GGA-PBE predicts that HfTi$_{3}$Si$_{4}$ (#6) (remark: doubtful: it includes the strain energy of another functional's geometry) has an energy of formation of -0.76 eV per atom.
r2SCAN+rVV10 predicts that K$_{4}$ZnHgCl$_{8}$ (#6) has a mean electron mass of 0.85 electron masses.
LDA (VWN) predicts that YNbSe$_{4}$ (#187) (in the ScNbSe$_{4}$ lattice) has a density of states within about 0.2 eV of the Fermi level of 1.004 states/eV per atom.
revPBE gives a 2D sheet of CuO (copper(II) oxide) (uniaxial strain of +2.4% in the sheet plane, transverse to the shortest primitive vector) a work function of 4.71 eV.
LDA predicts that hexagonal diamond elemental silicon (remark: without LO-TO splitting) has a top optical phonon of 514 cm⁻¹. Experiment gives it a highest zone-centre phonon of 516 cm⁻¹ (4-layer polytype, powder, Raman at room temperature).
WC gives SiGe5 (I-4m2) (at 1.5 GPa) a calculated smallest direct gap of 0.431 eV.
PBE+D3 predicts that SnSi$_{4}$C$_{7}$ (#174) (remark: doubtful: the gap is so narrow that the bands may be inverted) has a hole mass (harmonic mean over directions) of 0.114 m_e.
SevenNet-l3i5 (machine-learned potential) gives MnHfO$_{3}$ (#161) (under biaxial strain of +0.75% in the (0001) plane) a volume of 12.4 Å³ per atom.
LDA (VWN) gives MgSnS$_{2}$ (#99) a mean electron mass of 0.35 electron masses.
HSE06@PBE gives Zn2SeTe (Pm) (Pm order with 44% unlike pairs) a calculated band gap of 1.61 eV. When ZnSe0.5Te0.5 (alloy, F-43m) is measured, the band gap is 2.12 eV.
GGA-PBEsol predicts that AuNi$_{3}$Sn$_{4}$ (#10) has an energy of formation of -0.27 eV per atom.
SevenNet-l3i5 (machine-learned potential) predicts that Hf2ZrC3 (P-3m1) has a volume of 12.8 Å³ per atom.
GFN1-xTB (tight binding) gives anatase TiO2 (I41/amd) (-0.5% uniaxial strain along [110]) an energy relative to the unstrained cell of 0.154 meV/atom and a uniaxial stress, positive in tension of -0.963 GPa.
LDA predicts that 1T-titanium(IV) selenide (#164) (under biaxial strain of -2% in the (0001) plane) has a mean Fermi velocity of 4.885 10⁵ m/s, an energy relative to the unstrained cell of 8.234 meV/atom and a mean in-plane stress, positive in tension of -3.060 GPa.
r2SCAN+rVV10 gives TiS2 (P-3m1) (remark: doubtful: it includes the strain energy of another functional's geometry) an energy of formation of -1.56 eV per atom. Experimentally, it has a formation enthalpy of -407.1 kJ/mol (hexagonal, 298 K).
r2SCAN+D4 gives a sheet of Bi2AsSb3Se4Te5 (+2.4% uniaxial strain along a shortest lattice vector) (remark: doubtful) an electron affinity of 4.49 eV.
r2SCAN+rVV10 predicts that W2SSe3 (P3m1) (+0.75% uniaxial strain along [1-100]) has an energy relative to the unstrained cell of 0.685 meV/atom and a uniaxial stress, positive in tension of 1.506 GPa.
LDA gives HfTe$_{2}$ (hafnium(IV) telluride) (#164) (remark: doubtful: it includes the strain energy of another functional's geometry) an energy of formation of -0.82 eV per atom.
SevenNet-0 (machine-learned potential) gives FeCoF4 (Cmmm) (-0.8% uniaxial strain along [010]) (remark: without LO-TO splitting) a top optical phonon of 456 cm⁻¹.
HSE06@PBE gives CsNaPb2F6 (R3) a calculated band gap of 4.91 eV.
HSE06@PBE predicts that CaZnO$_{2}$ (#115) has a calculated band gap of 3.59 eV.
r²SCAN predicts that rock-salt PbSe (Fm-3m) has a bulk modulus of 52 GPa. Experimentally, it has a bulk modulus of 47.9 GPa (rock salt, 298 K, high-pressure neutron powder diffraction).
GGA-PBE predicts that MgH$_{2}$MoO$_{5}$ (#2) (uniaxial strain ε = +1% along [001]) has an energy relative to the unstrained cell of 0.210 meV/atom and a uniaxial stress, positive in tension of 0.835 GPa.
GGA-PBE gives Fe3Cu5 (P4mm) (remark: doubtful: it includes the strain energy of another functional's geometry) an energy of formation of 0.12 eV per atom.
LDA predicts that spinel LiTi$_{2}$O$_{4}$ has a density of states within about 0.4 eV of the Fermi level of 0.348 states/eV per atom.
rev-vdW-DF2 gives MgGeO2 (Cmc21) (-0.75% uniaxial strain along [010]) a lattice constant a of 4.299 Å, a lattice constant b of 4.477 Å, a lattice constant c of 9.975 Å, a density of 4.461 g/cm³, a mean distance to the nearest neighbour of 1.944 Å and a shortest distance from Ge to its first shell of neighbours of 1.906 Å.
WC predicts that TiTaN$_{2}$ (#187) (P = 4 GPa) has a density of states within about 0.2 eV of the Fermi level of 0.421 states/eV per atom and a mean Fermi velocity of 3.993 10⁵ m/s.
vdW-DF-cx predicts that In$_{3}$PAs$_{2}$ (#25) (remark: doubtful: it includes the strain energy of another functional's geometry) has an energy of formation of -0.16 eV per atom.
HSE06+D3(BJ)-ATM predicts that Ba$_{2}$CaTi$_{3}$O$_{9}$ (#65) ([001]–[100] shear strain: +1.2%) has a calculated band gap of 3.27 eV.
GGA-PBE predicts that SnHfSiO$_{6}$ (#3) (under biaxial strain of -2% in the (001) plane) has a longest distance from Hf to its first shell of neighbours of 1.938 Å and a strain normal to the (001) plane of 2.275 %.
SevenNet-0 (machine-learned potential) gives HfZrGe$_{2}$O$_{8}$ (#82) (under biaxial strain of +1% in the (001) plane) an energy relative to the unstrained cell of 2.604 meV/atom and a mean in-plane stress, positive in tension of 3.889 GPa.
PET-OMat-S (machine-learned potential) gives A-type lutetium(III) oxide (#164) (+1.5% biaxial (0001) strain at constant perpendicular cell length) (remark: without LO-TO splitting) a top optical phonon of 498 cm⁻¹. In the lab, unstrained Lu2O3 (Ia-3) shows a highest zone-centre phonon of 612 cm⁻¹ (Raman).